MgBe3O4 (P63mc) by DFT-HSE06 → calculated bandgap energy 7.7 eV
CaLa2YRu (P4/mmm) by HISS+SOC → calculated bandgap energy 0.0 eV
Pb4CdS3Se2 (I4mm) by DFT-HSE06 → calculated bandgap energy 0.8 eV
LuCo2BGe (I4mm), fixed LaCo2BGe cell by DFT-HSE06 → calculated bandgap energy 0.0 eV
Cs2Li3At5 (C2/m), +2.4% equibiaxial strain in (100) by HISS+SOC → calculated bandgap energy 3.1 eV
Al4PSb3 (P-4m2), fixed Ga4PSb3 cell by HSE12s → calculated bandgap energy 1.4 eV
In4GaAs5 (I-4) by DFT-HSE06 → calculated bandgap energy 0.5 eV; vs lab value: In0.8Ga0.2As (alloy, zinc blende, F-43m): band gap = 0.52 eV (film, 300 K, photoluminescence)
Ga2PbBr6 (R3), -1.5% equibiaxial strain in (0001) by rVV10 → calculated bandgap energy 2.2 eV
CsRb4AgO2Te (P4/mmm) by DFT-HSE06 → calculated bandgap energy 2.4 eV
Li2GaBS4 (I-4) by rSCAN → calculated bandgap energy 3.5 eV
MgZn2SSe2 (Cmc2_1) by r²SCAN+SOC → calculated bandgap energy 2.5 eV
MgZnO2 (I41/amd), -0.75% biaxial strain in the (001) plane by DFT-PBEsol → calculated bandgap energy 1.9 eV; vs lab value: Mg0.5Zn0.5O (alloy): band gap = 4.5 eV (film)
CaGa2Se4 (Cccm) by DFT-HSE06 → calculated bandgap energy 2.7 eV
TiNi2In (Fm-3m) by HSE03 → calculated bandgap energy 0.0 eV
Li2HgBr4 (P-42m) by DFT-PBEsol → calculated bandgap energy 2.1 eV
MgTaGe (P4/nmm) by DFT-PBEsol → calculated bandgap energy 0.0 eV
La4Pb3GeO4 (I4mm) by HSE12s+SOC → calculated bandgap energy 0.0 eV
Ga2Te5 (C2/m) by HSE06+D3(BJ) → calculated bandgap energy 0.5 eV; vs lab value: Ga2Te5 (I4/m): smallest direct gap = 1.36 eV (film, optical absorption corrected for scattering)
BeHgCdTe3 (Imm2), fixed BeHgZnTe3 cell by revPBE0 → calculated bandgap energy 2.3 eV
TiIrP (F-43m) by SCAN → calculated bandgap energy 1.2 eV
RbKNaAs (F-43m), fixed RbKNaSb cell by DFT-HSE06 → calculated bandgap energy 0.6 eV
TiSiC2 (R3m), at 12 GPa by HSEsol → calculated bandgap energy 2.1 eV
CdGa4P4S (R3m) by DD-PBE0 → calculated bandgap energy 2.2 eV
K3YNb2O8 (P-3m1) by B3LYP+SOC → calculated bandgap energy 6.2 eV